Simulation summary

| formula | symmetry | case | functional | remark | electron affinity [eV] | expt. |
|---|---|---|---|---|---|---|
| SnSSe | - | neutral tin vacancy (V_Sn) (next to 2 S and 4 Se) in a sheet, simulation box of 27 atoms | r2SCAN | doubtful | 5.06 | - |
| rocksalt LuN(001) slab | - | 11.7-Å-thick slab | PBE | - | 3.07 | - |
| ZrPtS2Se2 | Pm | sheet, 2 layers | HSE06@PBE | doubtful | 4.56 | - |
| CdZnS2 | - | (11-20)-oriented film, ~8 Å thick, indexed on the ordered crystal's axes | PBE+D3(BJ) | - | 3.66 | - |
| PbSnI2Br2 | - | 2D sheet | HSEsol | - | 4.15 | - |
| beta-Y2Si2O7 | C2/m | (110) surface, 5.4 Å film | r2SCAN+rVV10 | - | 2.07 | - |
| cristobalite-type BAsO4(100) slab | - | 6.9-Å-thick slab | PBE | - | 3.69 | - |
| rocksalt SrO(110) slab | - | 7.2-Å-thick slab | LDA | - | 1.59 | SrO (Fm-3m): electron affinity = 1 eV |
| Ba2CdAs2 | Cmc21 | (100) surface, 9.1 Å film | PBE+D3 | - | 2.86 | - |
| anatase-type SnO2 | I41/amd | (100) surface, 4.0 Å film | HSE06@PBE | - | 5.12 | SnO2 (P42/mnm): electron affinity = 4.9 eV |
| α-GeSe | No. 62 | 2D sheet, 4-layer slab | PBE | - | 3.69 | GeSe (Pnma): electron affinity = 4.27 eV (ionisation energy less the band gap) |
| SiSn(100) slab | No. 44 | H-passivated thin film, t = 8.4 Å | SCAN | - | 3.39 | - |
| Sb4S3Te3 | No. 8 | 2D sheet, 2-layer slab | PBE+D3(BJ) | doubtful | 4.21 | - |
| Li2TaNbO6 | R-3 | (11-20) surface, 5.2 Å film | HSE06@PBE | doubtful: the cells may differ in a second way, such as a distortion that only some of them made, so their differences needn't come from the stated change | 2.28 | - |
| Al5P2As3(11-20) slab | No. 160 | 7.9-Å-thick slab | LAK | - | 4.02 | - |
| HfSiC2(11-20) slab | No. 160 | 6.6-Å-thick slab | PBEsol | - | 3.04 | - |
| Cs2MoTlF6(110) slab | No. 225 | 6.8-Å-thick slab | r2SCAN | - | 1.52 | - |
| GeSiO4(110) slab | No. 20 | 15.0-Å-thick slab | PBEsol | - | 4.34 | - |
| In2PSb(11-20) slab | No. 156 | 4.4-Å-thick slab | PBE | - | 3.58 | - |
| zincblende InP(110) slab | No. 216 | 6.3-Å-thick slab | PBE | - | 4.49 | electron affinity = 4.4 eV ((110) face, derived from the photoelectric threshold) |
| Cd2MgSe3 | I-4m2 | (100) surface, 10.7 Å film | PBEsol | - | 4.24 | - |
| SrH2 | Fm-3m | (110) surface, 10.4 Å film | PBE | - | 1.80 | - |
| MgTiO3 | - | As substituting for O in a sheet, 1 in 18 | r2SCAN | doubtful | 2.90 | - |
| AlGaSeS | - | 2D sheet | SCAN | doubtful | 3.83 | - |
| YScInN3 | Imm2 | (010) surface, 7.0 Å film | HSE03 | - | 2.19 | - |
| Hg2SeTe | R3m | (11-20) surface, 4.5 Å film | PBE+D3 | - | 3.42 | - |
| CdHgZnTe3 | - | (010)-oriented film, film thickness ca. 9 Å, Miller indices {100} in the underlying tetragonal lattice, S substitution at the outermost Te positions | PBE | - | 4.81 | - |
| Na3LiS4(11-20) slab | No. 187 | 6.5-Å-thick slab | vdW-DF | - | 2.74 | - |
| wurtzite SiGe(10-10) slab | - | H-passivated thin film, t = 16.9 Å | HSE06@PBE | - | 3.39 | - |
| Al2NP(11-20) slab | No. 156 | 5.2-Å-thick slab | LDA | - | 4.09 | - |
| Pb3S2Se(110) slab | No. 139 | 12.2-Å-thick slab | PBEsol | - | 3.38 | - |
| IrCoGeSi(100) slab | No. 4 | 4.6-Å-thick slab | PBEsol | - | 4.82 | - |